Simulation summary

With HSE06@PBE, we obtain for glaserite-type K1.5Na0.5SeO4 a calculated direct band gap of 5.975 eV.
Experimentally, unstrained GaSe (P63/mmc) has a smallest direct gap of 1.97 eV (powder, diffuse reflectance). With HSE06@PBE, we obtain for 2H beta-GaSe (+2% (0001) biaxial strain) a calculated direct band gap of 1.089 eV.
Experimentally, CuScO2 (3-layer polytype, R-3m) has an optical gap of 3.88 eV (powder, UV-vis absorption spectra). With DFT (LDA), we obtain for hexagonal delafossite CuScO2 a calculated direct band gap of 2.335 eV.
With HSE06@PBE, we obtain for InGa2BN4 (space group Cm) (under an applied pressure of 5 GPa) a calculated direct band gap of 2.385 eV.
Measurements on unstrained SnS (orthorhombic, Pnma) find a smallest direct gap of 1.3 eV (bulk). With DFT (LDA), we obtain for SnS (space group Pnma) (+3% equibiaxial strain in (100), other strain components zero) a calculated direct band gap of 0.897 eV.
In the lab, InP (P63mc) shows a band gap of 1.42 eV (nanostructure, 300 K, photoluminescence). Calculations on InP (space group P63mc) (in the InAs lattice) with PBE0 yield a calculated direct band gap of 1.477 eV.
Calculations on ordered Ge0.75Si0.25O2 (space group C2/m) (uniaxial strain ε = +2% along [001]) with WC yield a calculated direct band gap of 2.278 eV.
With DFT-PBEsol, we obtain for K2Zn3P2I2 (space group Ima2) a calculated direct band gap of 2.378 eV.